Calculated properties

With r2SCAN+rVV10, we obtain for Cs2InCl5 (Cmcm, orthorhombic) a theoretical least direct gap of 3.49 eV.

With r2SCAN+U+rVV10, we obtain for Fe3S2Br5 (Imm2, orthorhombic) a theoretical least direct gap of 1.58 eV.

Calculations on KInS2 (R-3m, rhombohedral) with HSE06 yield a theoretical least direct gap of 3.11 eV.

With HSE06, we obtain for Na2ZnSiSe4 (C2, monoclinic) a theoretical least direct gap of 3.39 eV.

Calculations on NbMoO5Br (Cm, monoclinic) with HSE06 yield a theoretical least direct gap of 2.81 eV.

With r2SCAN+U, we obtain for Ni2Mn3O6 (C2) a theoretical least direct gap of 1.20 eV.

With r2SCAN, we obtain for Rb3CuCoO5 (P1, triclinic) a theoretical least direct gap of 1.23 eV.

With HSEsol, we obtain for vacancy-ordered double perovskite potassium hexabromostannate(IV) (Fm-3m, cubic) a theoretical least direct gap of 2.27 eV, a density of 3.86 g/cm³ and an energy above competing phases of 15 meV/atom. Experimentally, K2SnBr6 (phase not stated) has a density of 3.783 g/cm³.

Calculations on Sr(N3)2 (C2/c) with HSE06 yield a theoretical least direct gap of 4.48 eV.

Calculations on TlBa2NbO6 (Fm-3m, cubic) with HSE06 yield a theoretical least direct gap of 3.97 eV.

Calculations on RbAuI2 (P4/mbm) with HSE06 yield a theoretical least direct gap of 4.05 eV and a density of 4.86 g/cm³.

Calculations on NaCdOF (P4/mmm, tetragonal) with HSE06 yield a theoretical least direct gap of 2.90 eV.

With HSE06, we obtain for Ba3AsN (P63/m, hexagonal) a theoretical least direct gap of 1.87 eV and a density of 5.37 g/cm³.

Calculations on yttrium chromate(V) (I41/a, tetragonal) with r2SCAN+U yield a theoretical least direct gap of 0.86 eV.

With PBE0, we obtain for MgHfF6 (Fm-3m, cubic) a theoretical least direct gap of 10.48 eV, a density of 4.14 g/cm³ and an energy above competing phases of -51 meV/atom.

With r2SCANh, we obtain for La3W2N7 (Fmm2) a theoretical least direct gap of 2.15 eV and an energy above competing phases of 37 meV/atom.

Calculations on CaZn2Sb2 (P-3m1) with HSE06 yield a theoretical least direct gap of 0.51 eV. Experiment gives CaZn2Sb2 (P-3m1) a band gap of 0.26 eV (polycrystal, thermal gap from the Seebeck maximum).

Calculations on ZnAl2TiN4 (R3m, rhombohedral) with HSE06 yield a theoretical least direct gap of 2.61 eV and a density of 4.43 g/cm³.

With HSE06, we obtain for TlSbO3 (R-3, rhombohedral) a theoretical least direct gap of 3.53 eV.

Calculations on Li6SrON2 (R-3m, rhombohedral) with HSE06 yield a theoretical least direct gap of 3.32 eV.

Calculations on half-Heusler ThNiSn with HSE06 yield a theoretical least direct gap of 0.62 eV.

With r2SCANh, we obtain for RbTlW2O8 (C2/c) a theoretical least direct gap of 3.39 eV, a theoretical band gap with spin-orbit coupling of 3.30 eV, a density of 8.16 g/cm³ and an energy above competing phases of -3 meV/atom.

With HSEsol, we obtain for BaSrI4 (P212121) a theoretical least direct gap of 4.84 eV, a density of 4.70 g/cm³ and an energy above competing phases of 18 meV/atom.

Calculations on SrBeSiO4 (P63) with PBE yield a theoretical least direct gap of 4.62 eV.

Calculations on KNa(BF4)2 (R-3, rhombohedral) with HSE06 yield a theoretical least direct gap of 10.22 eV and a density of 2.37 g/cm³.

Calculations on Cs2CuSbBr6 (P3m1, trigonal) with HSEsol yield a theoretical least direct gap of 3.13 eV, a density of 4.21 g/cm³ and an energy above competing phases of 54 meV/atom.

Calculations on CsVF3 (R-3m, rhombohedral) with HSE06 yield a theoretical least direct gap of 4.02 eV, a density of 4.56 g/cm³ and an energy above competing phases of -22 meV/atom.

Calculations on Sm30O44(O2) (C2/m, monoclinic) with HSE06 (remark: 4f levels left out) yield a theoretical least direct gap of 5.51 eV.

Calculations on KYZnO3 (P63mc, hexagonal) with HSE06 yield a theoretical least direct gap of 4.00 eV, a density of 4.55 g/cm³ and an energy above competing phases of 28 meV/atom.

With HSE06, we obtain for Sr2HfZrO6 (P21/c, monoclinic) a theoretical least direct gap of 5.61 eV, a density of 6.55 g/cm³ and an energy above competing phases of 0 meV/atom.

Calculations on Tl2ZnF4 (I4/mmm, tetragonal) with HSE06 yield a theoretical least direct gap of 4.79 eV.

With HSE06, we obtain for K2MgCdF6 (P4/mmm, tetragonal) a theoretical least direct gap of 7.23 eV.